Simulation summary

orthorhombic Pd2Ca2Ge (Fdd2), biaxial ε_∥ = -0.5%, (100) plane / GGA-PBEsol (remark: doubtful) / DOS near E_F (about ±0.2 eV): 0.310 states/eV per atom
wurtzite aluminum antimonide / GGA-PBE / stiffness matrix element C33: 104.5 GPa / stiffness matrix element C44: 22.99 GPa / Poisson's ratio (Voigt–Reuss–Hill average): 0.261 / estimated Vickers hardness (empirical correlation): 4.253 GPa / polycrystalline P-wave velocity: 4.616 km s⁻¹ / transverse elastic wave velocity in the polycrystal: 2.626 km s⁻¹ [measured: AlSb (F-43m): Knoop hardness = 4 GPa, longitudinal speed of sound = 4.85 km/s (298 K), transverse speed of sound = 2.84 km/s; AlSb (zincblende, F-43m): Poisson's ratio = 0.33]
tetragonal ZrSnGe2 (P-4m2) / GGA-PBEsol / Fermi-surface average of v_F: 3.431 10⁵ m/s
ZrTa2 (Fd-3m) / r²SCAN / DOS near E_F (about ±0.2 eV): 2.122 states/eV per atom
cubic RhMn3N (Pm-3m) / PBE+rVV10L / DOS near E_F (about ±0.2 eV): 1.369 states/eV per atom
orthorhombic tantalum pentoxide (Ta2O5) (Cmmm), biaxial ε_∥ = -1.6%, (001) plane / PET-OMAD-S (machine-learned potential) (remark: without LO-TO splitting) / ω_max(Γ): 903 1/cm
gallium telluride (GaTe), two-dimensional structure / r²SCAN / IP: 5.50 eV
α-cristobalite SiO2 (P41212), +2% biaxial strain in the (110) plane / LDA / volume per atom: 14.5 Å³/atom [measured: unstrained SiO2 (P41212): volume = 14.11 Å³/atom (10 K, diffraction)]